Simulation summary

Calculations on ordered Zr0.5Ti0.5Sn in Pmn21 (-1.5% (010) biaxial strain) with DFT (PBEsol) yield a strain energy of 3.422 meV atom⁻¹ and an average in-plane stress (tensile positive) of -1.735 GPa.

With DFT (PBEsol), we obtain for ordered Sn0.25Si0.25Ge0.5 in P3m1 (+1.5% biaxial strain in (0001), no Poisson relaxation) a strain energy of 5.132 meV atom⁻¹ and an average in-plane stress (tensile positive) of 2.280 GPa.

With DFT (PBE), we obtain for Dy2NdFe9Al6 in P6/mmm a ΔH_f of -0.26 eV atom⁻¹.

Calculations on Tl2Ge2Cl3Br3 in P-4m2 (pressure: 0.5 GPa) with DFT (PBEsol) yield a ΔV/V of -1.587 %.

With WC, we obtain for MgNaAs in P4/nmm a mean atomic volume of 23.1 Å^3/atom. Experiment gives it a volume of 23.18 Å³/atom (diffraction).

With r2SCAN+D3(BJ), we obtain for alpha-AuO2F6 a theoretical E_g of 0.00 eV.

Calculations on MgAl2HfO6 in R32 with HSE06@PBE yield a theoretical E_g^dir of 5.551 eV.

Calculations on ordered Na0.5Li2.5P in P3m1 with DFT-LDA yield a G_Hill of 30.94 GPa, a modulus of elasticity (Hill average) of 73.77 GPa, an elastic stiffness coefficient c11 of 94.83 GPa, an elastic stiffness coefficient c12 of 21.61 GPa and an elastic stiffness coefficient c13 of 12.95 GPa.

With revTPSS, we obtain for Ni3Pt3Fe2 in P4mm (+2% [001] uniaxial strain, lateral dimensions fixed) a density of states within about 0.2 eV of the Fermi energy of 0.794 states/eV per atom, a degree of spin polarisation around E_F of -53.09 % and a max. atomic spin moment m_s of 3.122 μ_B.

Calculations on InBN2 in P3m1 (pressure: 6 GPa) with DFT-LDA yield a theoretical E_g^dir of 0.920 eV.

Calculations on GaYO3 in P63cm (in the unit cell of ScGaO3) with DFT (r2SCAN) yield a bulk modulus B_0 of 275 GPa.

Calculations on In2Al2PAs3 in R3m (-1.6% biaxial strain in the (11-20) plane) with DFT (r2SCAN) yield a unit cell dimension a of 3.791 Å, a c of 37.44 Å, a volumetric mass density of 5.673 g/cm³, an avg. NN distance r_NN of 2.642 Å, a shortest P–neighbor distance in the first coordination shell of 2.512 Å and a longest P–neighbour distance in the first coordination sphere of 2.795 Å.